DFT results

Within DFT (LDA), Mg3Ir2RhSi3 [P-62m] is found to have an electronic DOS in a window of about ±0.2 eV centered on the Fermi energy of 0.444 states/eV per atom.
Within hybrid DFT (HSE06), InAl4P3As2 [Imm2] (-1.2% biaxial strain in the (001) plane) is found to have a maximum first-shell Al–neighbour separation r_max of 2.452 Å and a (001) out-of-plane strain of 1.175 %.
Mo2Si [I4/mcm] was studied in DFT (LDA), where its V/N equals 14.0 A^3/atom.
scheelite-type CaMoO4 [I41/a] was studied in MACE-MPA-0 (machine-learned potential), where its V/N equals 13.8 A^3/atom. In experiments on it, the volume is 12.98 Å³/atom (diffraction).